First-principles data

Crystal  Space group  Case  Theory  Remark  Result  experiment
rock-salt lead telluride  Fm-3m  ε_[001] = +1.2%, uniaxial  DFT (LDA)  doubtful  mean clamped-ion dielectric constant 32.69; long-wavelength index of refraction (isotropic average) 5.718  unstrained PbTe (Fm-3m): refractive index = 5.66 (at 10000 nm, 300 K); unstrained PbTe (rock-salt, Fm-3m): electronic permittivity = 32.6
Al₃PAs₂  Cmc2₁  -  RPBE  -  mean clamped-ion dielectric constant 8.764; long-wavelength index of refraction (isotropic average) 2.960  -
B1 rubidium iodide  -  -  DFT-PBEsol  -  mean clamped-ion dielectric constant 2.865; long-wavelength index of refraction (isotropic average) 1.693; birefringence (ne − no) 0.000  electronic permittivity = 2.63 (rock-salt, square of optical refractive index), refractive index = 1.61 (at 10600 nm)
wurtzite indium phosphide  P6₃mc  ε_[0001] = +1%, uniaxial  DFT-r2SCAN  doubtful  mean clamped-ion dielectric constant 9.429  unstrained InP (F-43m): electronic permittivity = 9.56
Pb₂NaCsBr₆  P4/mmm  -  DFT-PBEsol  doubtful  mean clamped-ion dielectric constant 4.526; long-wavelength index of refraction (isotropic average) 2.127  -
Al₅InSb₆  P3m1  -  DFT-PBEsol  doubtful  mean clamped-ion dielectric constant 13.22; long-wavelength index of refraction (isotropic average) 3.637  -
PbFCl  F-43m  -  AM05  -  mean clamped-ion dielectric constant 4.056; long-wavelength index of refraction (isotropic average) 2.014; birefringence (ne − no) 0.000  PbFCl (matlockite, P4/nmm): refractive index = 2.1 (at 589 nm)
Ti₂AlCuO₆  R3  -  DFT-PBEsol  doubtful  mean clamped-ion dielectric constant 9.275; long-wavelength index of refraction (isotropic average) 3.046  -
Al2PAs  Pmn21  -  DFT (LDA)  doubtful  mean clamped-ion dielectric constant 8.923  -
Ga2PAs  P-4m2  +2.25% shear strain between [110] and [001]  DFT-PBE  doubtful  mean clamped-ion dielectric constant 12.86; long-wavelength index of refraction (isotropic average) 3.586  -
tungsten disulfide  P6₃/mmc  ε_[11-20] = +2%, uniaxial  DFT-r2SCAN  -  mean clamped-ion dielectric constant 11.30; long-wavelength index of refraction (isotropic average) 3.362  unstrained WS2 (3R, R3m): electronic permittivity = 6.8 (along c, 77 K, derived from reflectance at 0.83 um, liquid-nitrogen temperature); unstrained WS2 (layered, uniaxial, P63/mmc): refractive index = 2.44 (at 1550 nm, along c, spectroscopic ellipsometry)
GaLiAsCl  I2₁2₁2₁  -  DFT-PBE  doubtful  mean clamped-ion dielectric constant 6.221  -
Cd₄S₃Se  P3m1  -  DFT-PBE  doubtful  mean clamped-ion dielectric constant 6.605; long-wavelength index of refraction (isotropic average) 2.570  CdSe0.25S0.75 (alloy, P63mc): refractive index = 2.32 (film, transmission)
defect chalcopyrite zinc indium selenide  -  -  DFT-PBE  doubtful  mean clamped-ion dielectric constant 7.779; long-wavelength index of refraction (isotropic average) 2.789  ZnIn2Se4 (I-4): electronic permittivity = 6.84 (film, nanostructure, transmittance and reflectance)
elpasolite (dipotassium sodium hexafluoroaluminate)  -  biaxial ε∥ = -2.25%, (111) plane  DFT-PBE  -  mean clamped-ion dielectric constant 2.014; long-wavelength index of refraction (isotropic average) 1.419; birefringence (ne − no) 0.000  unstrained K2NaAlF6 (elpasolite, Fm-3m): refractive index = 1.376 (at 589 nm)
PdK₂C₂  P-3m1  biaxially strained by -2.25% in the (10-10) plane, cell otherwise fixed  DFT-PBEsol  doubtful  mean clamped-ion dielectric constant 6.304; long-wavelength index of refraction (isotropic average) 2.511  -
AlSb  F-43m  +1.5% biaxial strain in the (111) plane  DFT-PBEsol  doubtful  mean clamped-ion dielectric constant 12.30  unstrained AlSb (F-43m): electronic permittivity = 10.2 (optical dielectric constant)
Ca2NCl  R-3m  -3% uniaxial strain along [0001]  DFT-PBE  -  mean clamped-ion dielectric constant 4.740  -
TiSiC₂  P3m1  -  DFT-PBE  doubtful  mean clamped-ion dielectric constant 13.87  -
lithium nitride  P6/mmm  -  DFT-PBEsol  doubtful  mean clamped-ion dielectric constant 5.931; long-wavelength index of refraction (isotropic average) 2.435  refractive index = 2.12 (at 589 nm, only one index listed)
Mg3PSb  P3m1  -  DFT-PBEsol  doubtful  mean clamped-ion dielectric constant 12.17; long-wavelength index of refraction (isotropic average) 3.489  -
Al₃Ga₂As₅  I-4m2  biaxially strained by +1.6% in the (001) plane, cell otherwise fixed  DFT-PBE  doubtful  mean clamped-ion dielectric constant 12.14; long-wavelength index of refraction (isotropic average) 3.484  -
Ga₄P₃As  Amm2  ε_[100] = +1.5%, uniaxial  DFT-PBEsol  doubtful  mean clamped-ion dielectric constant 11.38; long-wavelength index of refraction (isotropic average) 3.374  -
rock-salt strontium telluride  -  biaxial ε∥ = -1.2%, (111) plane  DFT-r2SCAN  -  mean clamped-ion dielectric constant 5.495; long-wavelength index of refraction (isotropic average) 2.344; birefringence (ne − no) 0.008  unstrained SrTe (Fm-3m): refractive index = 2.408 (at 589 nm)